GW (G₀W₀@PBE) predicts that BiNaSeTe (P3m1) has a calculated lowest direct band-gap energy E_dir of 1.144 eV.
GLLB-SC predicts that the lead zirconium titanium oxide Pb₂ZrTiO₆ (P4mm) (biaxial ε_∥ = -3%, (100) plane) has a calculated lowest direct band-gap energy E_dir of 4.232 eV.
LAK gives ordered In₀.₅Ga₁.₅O₃ (Cm) a calculated lowest direct band-gap energy E_dir of 2.203 eV. When In0.5Ga1.5O3 (alloy, monoclinic beta-Ga2O3 type (dominant), C2/m) is measured, the band gap is 4.55 eV (film).
HSE06@PBE gives Hg2GeSe4 (I-4) (+1.5% biaxial strain in the (100) plane) a calculated lowest direct band-gap energy E_dir of 1.141 eV. When unstrained Hg2GeSe4 (low-temperature tetragonal, I-4) is measured, the band gap is 1.17 eV.